First-principles data

GGA-PBEsol gives CN (Pnnm) (+1% biaxial strain in the (010) plane) (remark: without LO-TO splitting) a maximum zone-center phonon frequency (no LO-TO splitting) of 1303 cm^-1. In experiments on unstrained CN (Pbca), the highest zone-centre phonon is 2340 cm⁻¹ (20 K, Raman spectroscopy).